DFT results

Task: estimate the HSE03 result for Ga3As2Sb [I-4m2].
Answer: theoretical electronic band gap 0.73 eV

Task: estimate the SevenNet-0 (machine-learned potential) result for TaNb2MoCo8 [P3m1] (remark: without LO-TO splitting).
Answer: top zone-centre optical mode 315 cm^-1

Task: estimate the PBE+U result for GdFe2BC [Cmcm].
Answer: atomic volume 11.9 Å³ per atom

Task: estimate the PET-OMAD-S (machine-learned potential) result for InBPAs [P3m1] (-0.8% biaxial strain in the (10-10) plane).
Answer: atomic volume 18.9 Å³ per atom

Q: What does LDA give for a 2D sheet of ScSbSe₃ (remark: doubtful)?
A: The electron affinity χ is 5.19 eV.

Q: What does PET-MAD-S 1.6 (machine-learned potential) give for Pb₅SnSi₂ [P3m1]?
A: The atomic volume is 35.0 Å³ per atom.

Experimentally, unstrained AlNaSi (P4/nmm) has a volume of 21.03 Å³/atom (diffraction).
Q: What does LDA give for AlNaSi [P4/nmm] (-0.75% uniaxial strain along [001])?
A: The atomic volume is 19.7 Å³ per atom.

When SnO2 (P42/mnm) is measured, the volume is 11.97 Å³/atom (diffraction).
Q: What does r2SCAN give for rutile SnO2 [P42/mnm]?
A: The atomic volume is 12.1 Å³ per atom.